Simulation summary

Q: What does HSE06+D3 give for monoclinic AsOF (space group #9) ((100) biaxial strain, ε = +3%)?
A: The cell parameter a is 4.609 angstrom, the b is 10.15 angstrom, the lattice parameter c is 4.728 angstrom, the calculated density is 3.304 g cm⁻³, the average distance from each atom to its closest neighbor is 1.773 angstrom and the shortest F–X distance (X in the first shell) is 1.778 angstrom.

Task: estimate the hybrid DFT (HSE06) result for tetragonal NpSbS (space group #129).
Answer: density of electronic states g(E) within roughly 0.2 eV on either side of the Fermi level 0.093 states/eV per atom, spin polarization P close to the Fermi level 62.18 % and highest spin magnetic moment among all atomic sites 3.702 Bohr magnetons

Task: estimate the hybrid DFT (HSE06) result for Sr2CuCrO3S (space group Pmmn) (spins up-up-down-down).
Answer: calculated band-gap energy 2.90 eV

Task: estimate the GAM result for triclinic N (space group #2) (under uniaxial strain of +0.75% in the [010] direction).
Answer: effective mass of electrons 1.36 m_0

Task: estimate the DFT (PBEsol) result for tetragonal Ag$_{4}$Al$_{3}$ (space group #107) (+2.4% (001) biaxial strain, out-of-plane dimension fixed).
Answer: strain energy E$_{s}$ 12.14 meV per atom and mean in-plane stress (negative in compression) 4.603 GPa

Task: estimate the SOGGA result for rhombohedral Sc$_{4}$PdNi$_{3}$ (space group #166).
Answer: density of electronic states g(E) within roughly 0.2 eV on either side of the Fermi level 0.676 states/eV per atom

Task: estimate the DFT (PBEsol) result for tetragonal Gd$_{2}$MoO$_{6}$ (space group #121) (8 GPa).
Answer: highest spin magnetic moment among all atomic sites 6.777 Bohr magnetons

Task: estimate the DFT (r2SCAN) result for rhombohedral TaNb$_{3}$Mo$_{3}$Al (space group #146) ((11-20) biaxial strain, ε = -1.5%).
Answer: lattice parameter c 8.739 angstrom, calculated density 9.728 g cm⁻³, average distance from each atom to its closest neighbor 2.608 angstrom, shortest Mo–X distance (X in the first shell) 2.518 angstrom, maximum distance from Mo to its first-shell neighbors 3.188 angstrom and strain perpendicular to the (11-20) plane 1.410 %

Task: estimate the hybrid DFT (HSE06) result for khatyrkite (Al$_{2}$Cu) (under uniaxial strain of -1.5% in the [100] direction).
Answer: cell volume per atom 14.7 Å3/atom
In the lab, unstrained Al2Cu (I4/mcm) shows a volume of 14.96 Å³/atom (diffraction).

Task: estimate the SevenNet-0 (machine-learned potential) result for Y3Pd2Mg (space group P4/mmm).
Answer: cell volume per atom 23.7 Å3/atom

Task: estimate the TM result for Co4NiAg3 (space group R-3m) (on the lattice of Co4NiCu3).
Answer: density of electronic states g(E) within roughly 0.2 eV on either side of the Fermi level 0.759 states/eV per atom, spin polarization P close to the Fermi level -68.41 % and highest spin magnetic moment among all atomic sites 1.661 Bohr magnetons

Q: What does MACE-MPA-0+D3(BJ) (machine-learned potential) give for C8H14O4 (space group P1) (-0.5% biaxial strain in the (010) plane) (remark: doubtful: it relaxed to a cell whose proportions differ from the given one's by over 8%)?
A: The strain energy E$_{s}$ is 0.038 meV per atom and the mean in-plane stress (negative in compression) is -0.131 GPa.